NbPF (Cmmm) by PET-MAD-S 1.6 (machine-learned potential) => G_Hill 49.52 GPa, Young's modulus E in the Hill approximation 131.6 GPa
Rb2PdC2 (P-3m1) by PET-OMAD-S (machine-learned potential) => G_Hill 14.29 GPa, Young's modulus E in the Hill approximation 37.64 GPa, elastic modulus C11 34.98 GPa, elastic modulus C12 17.73 GPa, elastic modulus C13 10.49 GPa, elastic modulus C33 240.5 GPa
wurtzite indium monophosphide by GGA-PBE => G_Hill 31.07 GPa, Young's modulus E in the Hill approximation 79.40 GPa, elastic modulus C11 104.5 GPa, elastic modulus C12 42.27 GPa, elastic modulus C13 30.47 GPa [measured: InP (F-43m): shear modulus 34.3 GPa (isotropic average of measured elastic constants), Young's modulus 86 GPa]
ordered W0.8Mo0.2N (Cm) by PET-MAD-S 1.6 (machine-learned potential) => G_Hill 127.9 GPa, Young's modulus E in the Hill approximation 340.3 GPa, Poisson's ratio (Voigt–Reuss–Hill average) 0.330, longitudinal wave speed cL in a polycrystal 5.835 km s⁻¹, aggregate shear-wave velocity VS 2.940 km s⁻¹, Debye characteristic temperature from elastic data 453.9 K